Computed values

* Zn<sub>8</sub>HfSi<sub>7</sub>Sb<sub>16</sub>(100) surface [#82]: DFT-r2SCAN surface energy γ 0.63 J/m²
* CaC2-type CeC<sub>2</sub>: DFT-r2SCAN cell volume per atom 15.5 Å³ per atom [experimental value: volume = 16.21 Å³/atom (diffraction)]
* KHCO3 [P21/c]: r2SCAN+rVV10 heat of formation -1.66 eV atom⁻¹ [experimental value: formation enthalpy = -229.8 kcal/mol (298 K)]
* ZnNiPt2O6 [Cmmm]: DFT-r2SCAN bulk modulus B<sub>0</sub> 229 GPa
* PbHf<sub>3</sub> [#139]: DFT-r2SCAN net magnetic moment μ 0.00 μ_B/atom
* coloradoite (HgTe): DFT-PBEsol modulus of rigidity (G) 14 GPa, modulus of elasticity in tension 38 GPa [experimental value: shear modulus = 14.7 GPa, Young's modulus = 39.4 GPa (290 K, Hill average from single-crystal stiffnesses)]
* Be<sub>3</sub>Co [#139]: DFT-r2SCAN mean formation energy of a set of vacancies 1.64 eV
* ZrMnSi [Pnma], (210) surface: DFT-r2SCAN r2SCAN molecular adsorption energy of NH<sub>3</sub> -1.23 eV
* TbSeO<sub>3</sub>F(001) surface [#11]: DFT-r2SCAN surface energy γ 0.65 J/m²
* KLiS [P4/nmm], elements: metals: r2SCAN+rVV10 formation energy of the most stable exchange antisite pair 2.23 eV
* V<sub>2</sub>TaC<sub>2</sub> [#166], silver dissolved at low concentration: DFT-r2SCAN Ag solution energy E<sub>sol</sub> 3.03 eV, enthalpy of solution of Ag at saturation 3.03 eV, relaxation volume of the Ag solute 12.0 Å3
* Bi<sub>4</sub>O<sub>7</sub>(110) surface [#2]: r2SCAN+rVV10 electron affinity (semilocal DFT) 3.40 eV, ionization potential (semilocal DFT) 4.90 eV
* Ni5InAl4 [P4/mmm], (110) surface, no spin: DFT-r2SCAN work function Φ 4.74 eV
* SbTeSe4 [P2/m], (001) surface: optB86b-vdW surface energy γ 0.21 J/m²
* Hf5Al3N [P63/mcm]: DFT-r2SCAN crystal elongation from the Wulff construction 1.01, Wulff shape flatness 1, fractional area of the dominant set of symmetry-equivalent faces on the Wulff polyhedron 39 %, average surface energy of the equilibrium crystal shape 1.98 J/m², energy of formation of a 5 nm nanocrystal -0.472 eV atom⁻¹, sphericity of the equilibrium crystal shape 0.96
* CoZnB<sub>4</sub>C<sub>16</sub>N<sub>16</sub> [#164]: r2SCAN+rVV10 (remark: the magnetic order is undecided) largest local moment 2.62 Bohr magnetons, magnetisation μ<sub>0M</sub> 0.06 T, min(E<sub>non</sub>-FM) − E<sub>FM</sub> 0.0 meV per magnetic atom
* PtS [#84], P interstitial: the study of a defect (r2SCAN, against HSE06's band edges) ΔH<sub>f</sub> of the defect at E<sub>F</sub> = E<sub>VBM</sub> + E<sub>g</sub>/2 in its most favorable growth limit 2.52 eV, ΔE<sub>f</sub> of the interstitial (E<sub>F</sub> at mid-gap, μ of the pure element) 1.64 eV
* Ba3SrSn2O6 [P-3m1]: DFT-r2SCAN net magnetic moment μ 0.00 μ_B/atom
* RuNi<sub>2</sub>La<sub>4</sub>(100) surface [#122], non-spin-polarized: r2SCAN+rVV10 work function Φ 2.57 eV
* Fe<sub>7</sub>Ge<sub>3</sub> [#12]: r2SCAN+rVV10 net magnetic moment μ 1.82 μ_B/atom
* WZnN<sub>2</sub> [#194], neutral vacancy on the Zn sublattice: r2SCAN with the RPA's correction RPA-corrected zinc vacancy formation energy -0.40 eV
* Pa [I4/mmm], (310) surface: DFT-r2SCAN surface energy γ 1.75 J/m²
* ordered Mg<sub>0.5</sub>Hg<sub>0.5</sub>Te(110) surface [#122]: HSE06, as a correction to r2SCAN+rVV10 HSE06 ionization potential 5.82 eV, HSE06 electron affinity 4.19 eV
* Ga2AsSe [P4/mmm]: DFT-r2SCAN net magnetic moment μ 0.00 μ_B/atom
* CeNBr [#129]: HSE06+D3 cell volume per atom 19.1 Å³ per atom
* Mo<sub>2</sub>Zn<sub>3</sub>O<sub>9</sub> [#11]: DFT-r2SCAN ε<sub>∞</sub> 3.49, min. optical phonon freq. (Γ point) 60 cm-1, highest zone-centre vibrational frequency including the LO shift 1006 cm-1
* Sc<sub>5</sub>SbS<sub>4</sub> [#71]: DFT-r2SCAN cell volume per atom 19.2 Å³ per atom
* OsSi<sub>2</sub> [#64]: DFT-HSE06 calculated smallest direct gap 1.59 eV
* ordered HgTe<sub>0.25</sub>Se<sub>0.75</sub> [#25]: HSE06+D3 heat of formation -0.25 eV atom⁻¹
* Dy3TeSe2 [P-3m1]: r2SCAN+rVV10 heat of formation -1.88 eV atom⁻¹
* InZnAgTe<sub>3</sub> [#20]: HSE06+D3 calculated smallest direct gap 1.40 eV, calculated band gap including spin-orbit coupling 1.14 eV, ρ 6.06 g cm⁻³, energy above the convex hull of competing phases 9 meV atom⁻¹
* WIrSb<sub>4</sub>C<sub>6</sub>O<sub>6</sub>F<sub>26</sub> [#1]: r2SCAN+rVV10 (remark: the magnetic order is undecided) largest local moment 0.30 Bohr magnetons, magnetisation μ<sub>0M</sub> 0.02 T, min(E<sub>non</sub>-FM) − E<sub>FM</sub> 0.0 meV per magnetic atom